DFT results

At the WC level, a neutral H vacancy (4-fold site) in TiNbH4 (R-3m) (24-atom cell) shows a DOS near E_F (about ±0.4 eV) of 0.421 states/eV per atom.

At the DFT (LDA) level, SnGeSeTe (Pm, monoclinic) (remark: doubtful: the gap is so narrow that the bands may be inverted) shows an electron effective mass of 0.22 m0.

At the r2SCAN+rVV10 level, a sheet of 2H-WSSe (P6_3mc, hexagonal) (3 layers) (remark: doubtful) shows an ionization energy of 5.86 eV.

According to DFT (r2SCAN), substitutional As on the Ge site (AsGe) (site 4 of 4) in Sn3Si3C2Ge4 (Pmm2, orthorhombic) (25% As) has a DOS near E_F (about ±0.4 eV) of 0.248 states/eV per atom.

At the DFT (LDA) level, ZnHgB4C2Si2 (Pm, monoclinic) shows a heat of formation of 0.46 eV/atom.

According to PBE+D3(BJ), a sheet of ZrAsBr (P3m1, trigonal) (3 layers) has a mean NN distance of 2.689 Å, a thickness between the outermost atoms of 15.77 Å and an average layer spacing d_avg of 6.242 Å.

According to PET-MAD-S 1.6 (machine-learned potential), a sheet of AlIn2GaSe4 has a mixing energy relative to isostructural In3GaSe4 and Al3GaSe4 sheets of -4.027 meV/atom.

According to PBE+D3(BJ), Mo2S3Se (P-3m1) has a lattice parameter along the a axis of 3.179 Å and a cell length c of 24.49 Å.

At the PET-MAD-S 1.6 (machine-learned potential) level, Ga2Al2SbAs3 (P3m1, trigonal) shows a bulk modulus of 63 GPa.

At the HSE06@PBE level, substitutional Ru on the Nb site (RuNb) in K2TaNbO6 (P4/mmm, tetragonal) (1 in 4) (remark: doubtful) shows a calculated largest gap near E_F of 1.967 eV. In experiments on undoped KTa0.5Nb0.5O3 (alloy), the band gap is 3.6 eV.

According to WC, spinel copper cobalt sulfide has a DOS near E_F (about ±0.4 eV) of 0.514 states/eV per atom.

At the DFT (PBEsol) level, substitutional Si on the Ga site (SiGa) (site 1 of 2) in InGa2Al2As5 (Cm, monoclinic) (1 in 6) shows a lattice parameter along the a axis of 7.071 Å, a b-axis lattice constant of 4.070 Å, a cell length c of 16.73 Å, a doped-site bond distance d_avg, averaged over the 4 nearest neighbours of 2.416 Å and a volume change per atom of 0.041 %.

According to DFT (LDA), BaAg2TiS4 (I222, orthorhombic) has a lowest Γ-point phonon frequency excluding acoustic modes (imaginary reported as negative) of 38.76 1/cm.

According to PET-OMAD-S (machine-learned potential), HfPtSi (Pnma, orthorhombic) has a mean atomic volume of 15.8 Å^3/atom. Measurements on HfPtSi (Pnma) find a volume of 15.91 Å³/atom (diffraction).

According to revPBE, Au2CdHfSn2 (11-20) (R3m, rhombohedral) (6.9 Å film) has a calculated bandgap energy of 0.00 eV.

At the DFT (PBE) level, a (100) film of NiPt (about 9 Å thick ({111} on the underlying cubic axes), with Ru for the outermost Pt) shows a WF of 5.16 eV.